crystal & space group & system & measured & functional & average volume per atom [Å^3/atom] \\
\hline
ScAlZrO5 & Amm2 & at 6 GPa & - & MACE-MPA-0 (machine-learned potential) & 12.3 \\
Ge$_5$SiN$_8$ & F-43m & +1.5% uniaxial deformation along [001] & - & GGA-PBE & 10.0 \\
α-Ti & - & +0.5% uniaxial deformation along [1-100] & unstrained Ti (P63/mmc): volume = 17.66 Å³/atom (diffraction) & MEAM (force field) & 17.6 \\
RuO$_4$ & C2/c & +1.6% uniaxial deformation along [001] & - & rev-vdW-DF2 & 15.4 \\
ZrAl$_2$MgO$_6$ & R32 & - & - & rigid-ion Morse (force field) & 9.5 \\
NiVSi & F-43m & - & - & PET-OMat-S (machine-learned potential) & 13.6 \\
Nb$_5$N$_6$ & P6$_3$/mcm & - & volume = 11.02 Å³/atom (diffraction) & DFT-LDA & 10.7 \\
CoTi & P-6m2 & - & - & MEAM (force field) & 13.2 \\
K$_3$S$_2$O & P3 & - & - & SevenNet-l3i5 (machine-learned potential) & 27.0 \\
TiO$_2$ & P3$_2$21 & - & TiO2 (P42/mnm): volume = 10.40 Å³/atom (diffraction) & DFT-LDA & 19.2 \\
SrC$_2$N$_2$S$_2$ & C2/c & - & volume = 19.12 Å³/atom (diffraction) & GGA-PBEsol & 18.6 \\
skutterudite FeSb$_3$ & - & -2.4% uniaxial deformation along [111] & - & MACE-MPA-0 (machine-learned potential) & 23.6 \\
L12 Ni$_3$Mn & - & - & volume = 11.60 Å³/atom (diffraction) & GGA-PBEsol & 10.8 \\
Al$_2$GaF$_9$ & P4/mmm & -1.5% uniaxial deformation along [110] & - & GGA-PBEsol & 12.6 \\
ε-FeSi & P213 & - & - & r²SCAN & 10.7 \\
Na2MnVF7 & Imma & - & - & PBE+U & 14.2 \\
TiSnBa$_2$O$_6$ & P4/mmm & at 4 GPa & - & MS2 & 13.1 \\
GeSi$_7$ & Amm2 & - & - & GFN1-xTB (tight binding) & 22.3 \\
Zn$_2$SSe & P3m1 & biaxially strained by +0.5% in the (0001) plane & - & r²SCAN & 21.3 \\
Mg2ZnO3 & P3m1 & -0.8% biaxial strain in the (0001) plane & - & rigid-ion Morse (force field) & 11.9 \\
PbTaCSn & P3m1 & - & - & GGA-PBE & 22.1 \\
W2CuAl5 & P4/mmm & -0.8% biaxial strain in the (110) plane & - & GGA-PBE & 14.6 \\
GaInPAs & Cm & - & - & MACE-MPA-0 (machine-learned potential) & 25.2 \\
Zr$_2$CSi & Pmmn & - & - & GGA-PBE & 16.3 \\
Nb$_2$ZrHfO$_8$ & P-4m2 & biaxially strained by -1% in the (001) plane & - & PET-MAD-S 1.6 (machine-learned potential) & 10.6 \\
Nb$_2$ZrCN$_2$ & I4/mmm & - & - & MACE-MPA-0 (machine-learned potential) & 11.7 \\
SnHf$_3$O$_8$ & P-4m2 & at 2 GPa & - & r²SCAN & 11.0 \\
Bi6Te5Se & P3m1 & +2% uniaxial strain along [1-100] & - & DFT-LDA & 32.5 \\
HfTa3Si4 & Pmma & at 1.5 GPa & - & DFT-LDA & 15.5 \\
WMoO6 & P4mm & - & - & PET-OMAD-S (machine-learned potential) & 13.9 \\
HfZr3Se8 & C2/m & - & - & r²SCAN & 26.1 \\
MnFe4Pd5 & P2/m & - & - & MACE-MPA-0 (machine-learned potential) & 14.2 \\